We ran HSE06 on CdK$_2$SiTe$_4$ (space group Fmm2, No. 42) (remark: doubtful) and found that its average electron effective mass is 0.57 mₑ.
Measurements on unstrained MgTe (P63mc) find a volume of 32.42 Å³/atom (diffraction). We ran PET-OMat-S (machine-learned potential) on MgTe (magnesium telluride) (space group P4$_2$/mnm, No. 136) (uniaxial [100] strain of -1%) and found that its volume per atom is 36 Å^3/atom.
We ran rVV10 on C$_6$H$_4$BrNO$_3$ (space group P2$_1$/c, No. 14) and found that its hole eff. mass (directional harmonic avg.) is 1.373 mₑ.
When Al$_6$Eu$_2$CaGe$_6$ (space group P$\bar{3}$1m, No. 162) is calculated with PBEsol, the cell parameter a is 7.269 angstrom, the cell parameter along the c axis is 6.980 angstrom, the crystal density is 4.896 g/cm3, the ⟨d$_{NN}$⟩ is 2.634 angstrom, the minimum first-shell coordination distance d$_{min}$ of Al is 2.538 angstrom and the longest Al–X distance (X = first-shell neighbor) is 2.611 angstrom.
We ran PET-OMat-S (machine-learned potential) on CeAu4ZnGa (space group P4/nmm) and found that its maximum zone-centre phonon frequency ω$_{max}$ of the modelled cell is 174.3 cm^-1 and its energy relative to the I$\bar{4}$m2 ordering is -0.622 meV/atom.
When GaIr$_3$Ge$_2$ (space group P6/mmm, No. 191) is calculated with PBEsol, the enthalpy of formation is -0.2 eV per atom.
When NbRu5C4 (space group P4/mmm) is calculated with r²SCAN (remark: doubtful), the D(E) averaged from about 0.2 eV below to about 0.2 eV above E$_F$ is 0.593 states/eV per atom.
When Pb6CdSTe6 (space group R3m) (-0.5% biaxial strain in the (0001) plane) is calculated with LDA, the theoretical electronic band gap is 0.5 eV.
We ran WC on Bi$_2$MgEu (space group I4/mmm, No. 139) (remark: doubtful: the average over energy may be far from the value at the Fermi level itself, and can even change the other way) and found that its D(E) averaged from about 0.2 eV below to about 0.2 eV above E$_F$ is 1.106 states/eV per atom and its spin polarisation in the vicinity of the Fermi level is 87.96 %.
When Pt$_6$Ni$_2$Co$_3$Rh (space group I4/mmm, No. 139) is calculated with LDA, the magnetic moment per atom is 0.7 μ_B/atom.
We ran rev-vdW-DF2 on SnBr$_3$ (space group R$\bar{3}$, No. 148) and found that its theoretical electronic band gap is 1.9 eV.
When Nb$_2$La$_2$SrO$_9$ (space group I4/mmm, No. 139) is calculated with PBEsol (remark: doubtful), the hole eff. mass (directional harmonic avg.) is 2.365 mₑ.